Calculated properties

At the hybrid DFT (HSE06) level, ZrTiN2 [I41/amd] shows an electronic density of states near the Fermi level (within about 0.2 eV) of 0.330 states/eV per atom. At the hybrid DFT (HSE06) level, Rh substituting for Zn in chalcopyrite ZnGeAs2 [I-42d] (1 in 8) (remark: doubtful: it includes the strain energy of another functional's geometry) shows an energy of substitution of 1.12 eV. At the HSE03 level, Se substituting for Si in stishovite (SiO2) [P42/mnm] (1 in 8) shows a calculated max. energy gap near EF of 3.973 eV and a calculated energy separation between the highest filled and lowest empty states of 3.973 eV. Measurements on undoped SiO2 (P42/mnm) find an optical gap of 8.75 eV (single crystal, 290 K, optical absorption threshold). According to hybrid DFT (HSE06), the point defect Mg_{Ti}× (site 3 of 3) in intermetallic MgTi₅Ni₆ [C2/m] (pure-element reservoirs, 24-atom supercell) (remark: doubtful: it includes the strain energy of another functional's geometry) has an E_form of -0.31 eV. At the DFT (r2SCAN) level, dinickel boride [Fm-3m] shows a volume per atom of 9.3 A^3/atom. In the lab, Ni2B (I4/mcm) shows a volume of 8.82 Å³/atom (diffraction). At the DFT (r2SCAN) level, intermetallic TiV₅Ag₈ [Amm2] (remark: doubtful) shows a magnetization M of 0.58 Bohr magnetons per atom. At the DFT (PBEsol) level, the point defect V_{Rh}× in Ti₃Rh₂NiGaAl₂ [Amm2] (pure-element reservoirs, 27-atom supercell) shows an E_form of 3.30 eV. At the BLYP level, the (001) surface plane of Ba₂Ag₂S₂Se [C2/m] (t_film = 17.8 Å) shows an electron affinity χ of 2.92 eV. At the DFT (PBEsol) level, the point defect Hᵢ× in intermetallic CaCu₂Al [R-3m] (pure-element reservoirs, 32-atom supercell) shows an E_form of -0.40 eV. According to hybrid DFT (HSE06), the (010) surface plane of barium iridium oxide (Ba₆IrO₂) [C2/m] (t_film = 4.4 Å) has a work function φ of 2.18 eV. At the DD-r2SCANH level, the point defect N_{O} in radium palladium oxide (RaPdO₂) [Cmcm] (1 in every 16 substituted) shows a calculated max. energy gap near EF of 2.282 eV, a calculated energy separation between the highest filled and lowest empty states of 2.282 eV, a total spin magnetic moment of the cell of 1 μB and a maximum spin magnetic moment on a single atom of 0.661 μB. At the hybrid DFT (HSE06) level, magnesium yttrium carbide (Mg₂Y₆C) [C2/m] shows a calculated bandgap energy of 0.00 eV. At the MS0 level, the (11-20) surface of ZnInAsTe [R3m] (10.7 Å film) shows an ionization energy of 5.14 eV. At the DFT (r2SCAN) level, B19 VPt shows a unit-cell parameter a of 4.376 angstrom, a lattice parameter b of 2.681 angstrom, a length of lattice vector c of 4.777 angstrom, a density of 14.57 g/cm³, a ⟨dNN⟩ of 2.664 angstrom and a mean V–neighbor distance (12 nearest neighbors) of 2.702 angstrom. Experimentally, it has a = 4.413, b = 2.693, c = 4.767 Å (X-ray powder diffraction, on the paper's own axes). According to BEEF-vdW, the point defect Sn_{Zn} (site 1 of 5) in intermetallic CuZn₁₅ [P-6m2] (1 in every 45 substituted) has an electronic density of states near the Fermi level (within about 0.4 eV) of 0.223 states/eV per atom. According to PET-OMat-S (machine-learned potential), a neutral Pu vacancy in PuO [R-3m] (28-atom cell, Pu-rich) (remark: doubtful) has an E_form of 0.81 eV.